Within rigid-ion Morse (force field), MgCu2TiO4 (space group P-6m2) is found to have a softest optical mode frequency at q = 0 (negative if unstable) of 119.8 1/cm.

Within PBE+D3(BJ), TaPt₃S₂Se₆ (space group Pm) (-2% (010) biaxial strain) is found to have a longest Se–X distance (X = first-shell neighbor) of 3.088 Å and a lattice strain Δd/d0 of the (010) planes of 0.976 %.

Within HSE06, CuSn₂SbBr₈ (space group P4mm) is found to have a computed band gap of 1.56 eV.

Within PBEsol, CrMoN₂ (space group P-3m1) (-1% (10-10) biaxial strain) (remark: doubtful) is found to have a computed band gap of 0.00 eV.

Within PBEsol, a two-dimensional (2D) nanosheet of Cr₂S₂Se is found to have a DOS near EF (about ±0.2 eV) of 0.688 states/eV per atom and a maximum site-projected spin moment of 2.792 Bohr magnetons.

Within MACE-MPA-0 (machine-learned potential), TaNb3C4 (space group P-6m2) is found to have an isotropic shear modulus μ (Hill approximation) of 75.64 GPa, an aggregate Young's modulus Y (VRH) of 209.7 GPa, a νH of 0.386, a longitudinal wave velocity of the polycrystalline aggregate of 7.135 km/s, a transverse wave speed cT in a polycrystalline solid of 3.072 km/s and a Debye temperature from elastic wave velocities of 437.8 K.

In the lab, unstrained BiPO4 (P21/c) shows a band gap of 4.49 eV (powder, diffuse reflectance). Within HSE06@PBE, BiPO₄ (space group Cmcm) (+0.75% (010) biaxial strain) is found to have a computed band gap of 5.18 eV.

Within PBEsol, PbCdS₂ (space group P3m1) (cell parameters taken from PbCdSe₂) is found to have a computed band gap of 1.29 eV.

Measurements on unstrained NaNO3 (R-3c) find a volume of 12.28 Å³/atom (diffraction). soda niter (NaNO₃) (+1.5% (0001) biaxial strain) was studied in PBE, where its volume equals 13.4 A^3/atom.

InSn (space group Cmme) (at 1 GPa) was studied in PBE, where its unit-cell parameter a equals 4.565 Å, its b equals 4.565 Å, its lattice constant c equals 10.47 Å, its D_calc equals 7.109 g cm⁻³, its average nearest-neighbor distance ⟨dNN⟩ equals 3.228 Å and its minimum first-shell coordination distance d_min of In equals 3.228 Å.

Within SevenNet-0+D3(BJ) (machine-learned potential), VOCl (space group Pmmn) (+2.25% (001) biaxial strain) is found to have an energy relative to the unstrained structure of 7.449 meV/atom and a half-trace of the in-plane stress tensor (compression negative) of 3.166 GPa.

In experiments on unstrained ScN (Fm-3m), the Debye temperature is 721 K. ScN (space group P63mc) (on the lattice of InN) was studied in PBE, where its c33 equals 112.4 GPa, its c44 equals 57.07 GPa, its νH equals 0.244, its longitudinal wave velocity of the polycrystalline aggregate equals 7.121 km/s, its transverse wave speed cT in a polycrystalline solid equals 4.141 km/s and its Debye temperature from elastic wave velocities equals 537.5 K.

CuCd (space group Pm-3m) was studied in r2SCAN (remark: without LO-TO splitting), where its highest-frequency Γ mode without LO–TO splitting equals 164 1/cm.

NaLiTaNbO6 (space group C2) (-1% biaxial strain in the (100) plane) was studied in SevenNet-l3i5 (machine-learned potential), where its volume equals 13.3 A^3/atom.

Experiment gives AgTaO3 (perovskite type) a density of 9.244 g/cm³ (X-ray cell volume). cubic AgTaO₃ was studied in PBEsol, where its unit-cell parameter a equals 3.955 Å, its D_calc equals 9.042 g cm⁻³, its average nearest-neighbor distance ⟨dNN⟩ equals 2.141 Å, its minimum first-shell coordination distance d_min of Ag equals 2.796 Å and its longest Ag–X distance (X = first-shell neighbor) equals 2.796 Å.

CoRu (space group P6₃/mmc) was studied in BLYP, where its K0 equals 222 GPa.

Within WC, ZrTiWSi6 (space group P2) is found to have a computed band gap of 0.00 eV.

TaNb₃C₂N₂ (space group Pm) was studied in r2SCAN, where its unit-cell parameter a equals 5.199 Å, its b equals 3.002 Å, its lattice constant c equals 5.725 Å, its D_calc equals 9.510 g cm⁻³, its average nearest-neighbor distance ⟨dNN⟩ equals 2.225 Å and its β angle of the conventional unit cell equals 90.09 °.

In the lab, In2O3 (R-3c) shows a highest zone-centre phonon of 590 cm⁻¹ (the highest Raman-active mode, of Eg symmetry, at room temperature, by Raman scattering, on a powder). corundum-type In₂O₃ was studied in LDA (remark: without LO-TO splitting), where its highest-frequency Γ mode without LO–TO splitting equals 605 1/cm.

Within r2SCAN, Al₄PAs₃ (space group Pmm2) (+1.5% (001) biaxial strain) (remark: doubtful) is found to have a conduction-band effective mass of 0.33 m_0.

Experiment gives ZnS (phase not stated) an electron mass of 0.28 m_e (at Γ). 8H-ZnS was studied in r2SCAN, where its conduction-band effective mass equals 0.20 m_0.

CdF₂ (space group P4₂/mnm) (+2.4% (001) biaxial strain) was studied in PBE, where its energy relative to the unstrained structure equals 4.574 meV/atom and its half-trace of the in-plane stress tensor (compression negative) equals 1.894 GPa.

CdZnS₂ (space group P3m1) (biaxially strained by +3% in the (0001) plane, cell otherwise fixed) was studied in HSE06, where its computed band gap equals 2.45 eV.

Cs₂HF (space group R-3m) (uniaxial strain ε = +2.4% along [0001]) was studied in LDA, where its computed lowest direct band-gap energy E_dir equals 3.089 eV.